Simulation summary

DFT (LDA) run on hexagonal WC, compare: elements finished: volume in the local-density approximation = 10.13 Å³/atom, energy of formation ΔEf (DFT-LDA) = -0.254 eV per atom [measured: volume 10.32 Å³/atom (diffraction), formation enthalpy -9.1 kcal/mol (hexagonal)]
r2SCAN+rVV10 run on Na₂W₂O₇ (sodium tungsten oxide) (space group Cmc2₁, orthorhombic) finished: atomic volume = 12.3 Å³/atom [measured: Na2W2O7 (Cmce): volume 14.36 Å³/atom (diffraction)]
DFT-r2SCAN run on La₂Pd₄Al₃ intermetallic (space group Cmce, orthorhombic), (021) surface plane finished: surface energy per unit area = 1.16 J/m2
RPBE run on RbFe₂As₂ (rubidium iron arsenide) (space group I4/mmm, tetragonal), (001) surface plane finished: H adsorption energy (RPBE) = 0.58 eV, OH adsorption energy (RPBE) = -0.45 eV, RPBE adsorption energy of H relative to that of OH = 1.02 eV
DFT-r2SCAN run on PrGd₇Mo₁₂O₄₈ (praseodymium gadolinium molybdenum oxide) (space group Cm, monoclinic) finished: formation energy per atom = -2.69 eV per atom
DFT-r2SCAN run on La₃In₄Ge (lanthanum indium germanide) (space group I4/mcm, tetragonal) finished: magnetic moment = 0.00 Bohr magnetons per atom
DFT-r2SCAN run on ScTi4N6 (space group C2/m) finished: magnetic moment = 0.00 Bohr magnetons per atom
DFT-r2SCAN run on CaFe₅As₃ (calcium iron arsenide) (space group P2₁/m, monoclinic) finished: formation energy per atom = -0.32 eV per atom
DFT-r2SCAN run on Pr3Ni6Ga2 (space group Im-3m) finished: bulk modulus K = 94 GPa
DFT-r2SCAN run on Ti₂CN (10-14) surface (space group R-3m, rhombohedral) (remark: on (10−14), N next to Ti, H to C) finished: NH₃ dissociated-state energy with the fragments next to each other (r2SCAN meta-GGA) = 0.06 eV
DFT-r2SCAN run on Gd3Ni6Al2 (space group Im-3m), (111) surface finished: surface energy per unit area = 1.63 J/m2
DFT-r2SCAN run on Ni₄La₂GeP₃ (space group P4mm, tetragonal) finished: G = 67 GPa, elastic modulus (E) = 166 GPa